Simulation summary

DFT-PBE run on scandium vanadium nitride Sc2VN3, (10-10) slab, approx. thickness: 8 Å, orientation: {211} (parent cubic basis), substitution: In for outermost Sc finished: calculated E_g = 0.00 eV
HSE06@PBE run on AlInO3 (R3c) finished: calculated E_g = 4.03 eV
mBJ run on aluminum rhodium tantalum oxide AlRhTa2O8 (Imm2) finished: calculated E_g = 2.25 eV
HSE06@PBE run on tetragonal LaOCl (P4/nmm) finished: calculated E_g = 6.39 eV
DFT-PBE run on W (Pm-3n), (111) surface, 6.9 Å film finished: calculated E_g = 0.00 eV; vs expt.: bulk W (β, Pm-3n): band gap = 0 eV (a metal, no gap)
HSE06@PBE run on scheelite LaNbO4, (001) facet, 5.7 Å thick film finished: calculated E_g = 6.25 eV; vs expt.: LaNbO4 (C2/c): optical gap = 4.35 eV (from a fit that allows for excitons, at an unstated temperature, by diffuse reflectance, on a powder)
DFT-PBEsol run on Cu-Al compound CuAl3 (P-3m1) finished: calculated E_g = 0.00 eV
DFT-HSE06 run on GeSb2STe3 (R3m), 2D sheet, 2-layer slab finished: calculated E_g = 0.29 eV